r2SCAN meta-GGA run on Ti₃Pt₂Ga₃ (P-62m, hexagonal) finished: bare plasma frequency ωpl = 3.18 eV, rms electron group velocity at EF = 4.03 ×10⁵ m/s, bulk resistivity × electron mean free path = 22.0 ×10⁻¹⁶ Ω m², lowest Drude plasma frequency = 3.04 eV, highest plasma frequency ωp in any direction = 3.43 eV, product of resistivity and electron mean free path along the most favourable axis = 19.5 ×10⁻¹⁶ Ω m²
r2SCAN+rVV10 run on C₈H₆ClN₃O (P-1, triclinic) finished: atomic volume = 10.2 Å³ per atom [lab value: volume = 10.88 Å³/atom (296 K, diffraction)]
r2SCAN+rVV10 run on Ba6Sb2AsTe (P21/c), 121Sb Mössbauer spectrum finished: Sb IS vs. InSb = 0.88 mm/s, Sb quadrupole coupling constant = -2.91 mm/s, antimony electric field gradient (Vzz) = 6.63 ×10²¹ V/m², asymmetry parameter of the electric field gradient at Sb = 0.94
r2SCAN+rVV10 shifted to the HSE06 gap run on C₂H₃CuN₄S (P2₁/c, monoclinic) finished: photon energy at which the direct absorption coefficient reaches 1 μm⁻¹ = 3.77 eV, calculated absorption onset energy minus bandgap = 0.15 eV, photon energy at which the direct absorption coefficient reaches 10 μm⁻¹ = 3.87 eV, 589 nm absorption coefficient due to k-conserving transitions = 0.00 per μm, ideal solar cell efficiency for a 0.5 μm thick absorber with direct absorption only = 0.4 %
r2SCAN+U+rVV10 run on Ca4Cu3Am2O8Cl4 (I4/mmm) finished: E_form = -2.48 eV/atom
HSE06 hybrid DFT run on CoMn₂TiO₆ (R3, rhombohedral) finished: largest unsigned sphere-projected magnetic moment among manganese sites = 4.10 μ_B, largest unsigned sphere-projected magnetic moment among cobalt sites = 2.58 μ_B
r2SCAN meta-GGA run on AcZnAl₃ (I4mm, tetragonal) finished: nearest-neighbour Zn–Al distance = 2.56 angstrom, nearest-neighbour Ac–Al distance = 3.37 angstrom
r2SCAN+U run on Mg₂FeWO₆ (P1, triclinic) finished: splitting between the top valence band and the next same-spin band = 1.12 eV
r2SCAN meta-GGA run on rock-salt holmium monosulfide finished: mean imaginary part of the interband dielectric function from 800 to 2500 nm = 1.9
r2SCAN meta-GGA run on NiZnSi (P4/nmm) finished: nearest-neighbour Ni–Si distance = 2.34 angstrom, nearest-neighbour Zn–Si distance = 2.44 angstrom
HSE06 hybrid DFT run on neodymium metaphosphate (C222₁, orthorhombic) (remark: 4f levels left out) finished: calculated band gap = 7.50 eV
r2SCAN+U+rVV10 run on InCrCl6 (C2) finished: slope of Eg versus pressure = -10.5 meV/GPa, calculated ∂Eg/∂(ln V) = 0.19 eV, calculated change in the smallest direct energy gap per unit volumetric strain = 0.54 eV, fractional change in magnetic moment per fractional change in volume = 0.05, bulk modulus of elasticity = 17.7 GPa